Crystal & Symmetry & System & observed & Theory & Remark & Result \\
\hline
tetragonal ZrCu$_{2}$Si$_{2}$ & I4/mmm, no. 139 & (100) face, 9.3 Å film & - & PBEsol & - & work function 4.72 eV \\
Co2Ni3 & I4/mmm & (110) surface, 6.9 Å film & - & r²SCAN & doubtful: it includes the strain energy of another functional's geometry & surface energy 2.53 J/m² \\
LaFeSnN & P4/nmm & - & - & r²SCAN & - & net moment 0.59 μB per atom \\
tetragonal TiMo$_{5}$Al$_{2}$ & P-4m2, no. 115 & - & - & MACE-MPA-0 (machine-learned potential) & - & energy of formation -0.30 eV per atom \\
CaCl2 & P42/mnm & - & CaCl2 (Pnnm): volume = 28.09 Å³/atom (diffraction) & PBEsol & - & volume 27.7 Å³ per atom \\
monoclinic Hf$_{2}$TiSe$_{4}$Te$_{2}$ & Cm, no. 8 & 2D sheet, 1 layer & - & optB88-vdW & doubtful & work function 5.15 eV \\
monoclinic IrInO$_{4}$ & P2/c, no. 13 & (001) face, 10.6 Å film & - & SCAN+rVV10 & - & work function 5.99 eV \\
monoclinic Be$_{2}$ZnTe$_{3}$ & Cc, no. 9 & (010) face, 6.1 Å film & - & HSE06 & - & calculated smallest direct gap 2.424 eV \\
orthorhombic Ga$_{5}$N$_{2}$P$_{3}$ & Imm2, no. 44 & - & - & PBEsol & - & density of states within about 0.2 eV of the Fermi level 0.009 states/eV per atom; shear modulus (Hill average) 63.67 GPa; Young's modulus (Hill average) 159.3 GPa; Poisson's ratio (Hill average) 0.251; Vickers hardness (empirical estimate) 9.614 GPa; longitudinal speed of sound in a polycrystal 6.299 km/s \\
CsAc2F7 & Cmmm & (100) surface, 3.9 Å film & - & HSE06 & - & calculated smallest direct gap 6.924 eV \\
orthorhombic NbCoP & Pnma, no. 62 & - & - & r²SCAN & - & volume 12.6 Å³ per atom \\
orthorhombic In$_{3}$As$_{2}$Sb & Cmc2$_{1}$, no. 36 & - & - & r²SCAN & - & volume 30.6 Å³ per atom \\
monoclinic In$_{6}$GaAlN$_{8}$ & Pm, no. 6 & neutral nitrogen vacancy (site 6 of 8), 32-atom cell & - & DD-PBE0 & - & calculated widest gap near the Fermi level 1.241 eV; largest spin moment on one atom 0.039 μB \\
tetragonal Fe$_{4}$CoSi & P4/mmm, no. 123 & - & - & r2SCAN+rVV10 & - & volume 11.3 Å³ per atom \\
beta-LiFePO$_{4}$ & - & - & LiFePO4 (olivine, Pnma): ordered moment = 3.8 μB (for Fe, neutron diffraction) & rMS-RPBEl & - & largest spin moment on one atom 3.669 μB \\
tetragonal PtAl$_{4}$Ga & P4/mmm, no. 123 & - & - & PBEsol & - & density of states within about 0.4 eV of the Fermi level 0.267 states/eV per atom \\
V3Mo2Sn & Cmmm & - & - & r²SCAN & - & volume 15.2 Å³ per atom \\
tetragonal Sc$_{3}$Rh$_{2}$Al & P4/mmm, no. 123 & - & - & PET-OMAD-S (machine-learned potential) & - & volume 17.0 Å³ per atom \\
tetragonal Rh$_{2}$PdSb & I4/mmm, no. 139 & nickel dopant on a rhodium site, 1 in 16 & - & HSE06 & - & density of states within about 0.4 eV of the Fermi level 0.587 states/eV per atom \\
orthorhombic WRuIr$_{2}$O$_{8}$ & Cmm2, no. 35 & neutral oxygen vacancy (site 2 of 4), 24-atom cell & - & LDA & - & density of states within about 0.4 eV of the Fermi level 0.510 states/eV per atom \\
monoclinic ordered Si$_{0.5}$Sn$_{0.5}$ & C2, no. 5 & bismuth dopant on a tin site (site 3 of 5), 1 in 15 & - & PBEsol & - & calculated gap between filled and empty levels 0.000 eV \\
tetragonal Zr$_{4}$Ag$_{3}$ & I4/mmm, no. 139 & (100) face, 6.7 Å film & - & HSE06 & doubtful: it includes the strain energy of another functional's geometry & surface energy 1.71 J/m² \\
LaNbO4 & P2/c & - & LaNbO4 (C2/c): optical gap = 4.35 eV (from a fit that allows for excitons, at an unstated temperature, by diffuse reflectance, on a powder) & r²SCAN & - & calculated band gap 3.87 eV \\
Ga2Al5N7 & R3m & - & - & MACE-MPA-0+D3(BJ) (machine-learned potential) & - & bulk modulus 196 GPa \\